First-principles data

When Hg2PdTi (No. 123) is calculated with PET-OMat-S (machine-learned potential) (remark: not the ground state; without LO-TO splitting), the maximum zone-center phonon frequency (no LO-TO splitting) is 185 cm⁻¹. When Pu2C3-type yttrium sesquicarbide (+0.8% axial strain in the [001] direction) is calculated with TM, the density of states within about 0.4 eV of the Fermi energy is 0.347 states/eV per atom. We ran SevenNet-0 (machine-learned potential) on Ga5NiMg (No. 123) and found that its lowest zone-center optical phonon frequency (negative if imaginary) is 35.07 cm⁻¹. When La2Cu2Cd (Immm) is calculated with optB88-vdW, the average volume per atom is 23.4 Å3/atom. When unstrained Ni0.5Pt0.5 (alloy, Fm-3m) is measured, the ordered moment is 0.28 μB (for Ni, magnetic diffuse neutron scattering). When PtNi (No. 38) (+0.5% axial strain in the [001] direction) is calculated with PBEsol, the density of states within about 0.2 eV of the Fermi energy is 1.671 states/eV per atom, the near-EF spin polarization is -64.05 %, the maximum local spin moment is 0.790 μB, the E_strain is 0.246 meV/atom and the axial stress under uniaxial loading (tensile positive) is 1.113 GPa. We ran rSCAN on B5AlN4P2 (No. 146) (biaxially strained by -1% in the (0001) plane) and found that its electron band mass is 0.65 mₑ. When Sc4AsSe4 (No. 12) (with the lattice vectors of Sc4AsTe4) is calculated with PBEsol, the density of states within about 0.2 eV of the Fermi energy is 0.368 states/eV per atom, the VRH shear modulus G is 29.34 GPa, the aggregate Young's modulus Y (VRH) is 65.65 GPa, the Voigt-Reuss-Hill Poisson ratio ν_VRH is 0.119, the polycrystalline P-wave velocity is 4.030 km/s and the polycrystalline shear wave velocity is 2.651 km/s. When AlInCu2SSe3 (No. 1) is calculated with r²SCAN, the median optical transition energy is 4.913 eV. When LiAgC2 (P-6m2) is calculated with PBEsol, the a is 3.753 Å, the unit cell dimension c is 5.269 Å, the D_calc is 3.586 g/cc and the average nearest-neighbor distance ⟨dNN⟩ is 1.690 Å. We ran r²SCAN on GaZnAgSe3 (No. 8) (+0.5% axial strain in the [010] direction) and found that its average volume per atom is 24.2 Å3/atom. When D022 trinickel aluminide is calculated with PBEsol, the average volume per atom is 10.9 Å3/atom. When Pb2IrO4 (P4/mmm) is calculated with vdW-DF2 (remark: doubtful: it includes the strain energy of another functional's geometry), the ΔHf is -0.98 eV per atom.